Compound & Space group & Functional & Result & lab value \\
\hline
orthorhombic GeP$_{2}$H$_{2}$ & Fdd2 & hybrid DFT (HSE06) & computed E$_{g}$^dir 2.28 eV & - \\
tetragonal barium zinc phosphide BaZn$_{2}$P$_{2}$ & I4/mmm & LAK & computed E$_{g}$^dir 0.87 eV & - \\
LiMnP & P42/mmc & HSE06+D3 & computed E$_{g}$^dir 2.84 eV; D$_{calc}$ 3.28 g/cm³ & LiMnP (LiMnP type, P4/nmm): density 3.05 g/cm³ (measured density) \\
orthorhombic LaVON$_{2}$ & Pma2 & hybrid DFT (HSE06) & computed E$_{g}$^dir 0.82 eV & - \\
orthorhombic LiHS·H$_{2}$O & Pmn2$_{1}$ & hybrid DFT (HSE06) & computed E$_{g}$^dir 5.32 eV & - \\
triclinic Zn$_{3}$(SO$_{4}$)$_{2}$(TeO$_{3}$) & P1 & hybrid DFT (HSE06) & computed E$_{g}$^dir 5.82 eV & - \\
orthorhombic calcium aluminum selenide CaAl$_{2}$Se$_{4}$ & Cccm & hybrid DFT (HSE06) & computed E$_{g}$^dir 3.99 eV & - \\
KCN & I4mm & r2SCAN+rVV10 & computed E$_{g}$^dir 5.33 eV & - \\
Cs2PtXe & Fm-3m & hybrid DFT (HSE06) & computed E$_{g}$^dir 2.50 eV & - \\
low-temperature chromium triiodide & - & hybrid DFT (HSE06) & computed E$_{g}$^dir 1.98 eV & CrI3 (R-3): optical gap 1.51 eV (film, 2 layers, 10 K, transmission absorption spectroscopy) \\
trigonal PaO$_{2}$I & P-3m1 & hybrid DFT (HSE06) & computed E$_{g}$^dir 1.57 eV & - \\
KAl3P2S2 & P-4m2 & r2SCANh & computed E$_{g}$^dir 2.93 eV; D$_{calc}$ 2.17 g/cm³; energy above the convex hull of competing phases 105 meV/atom & - \\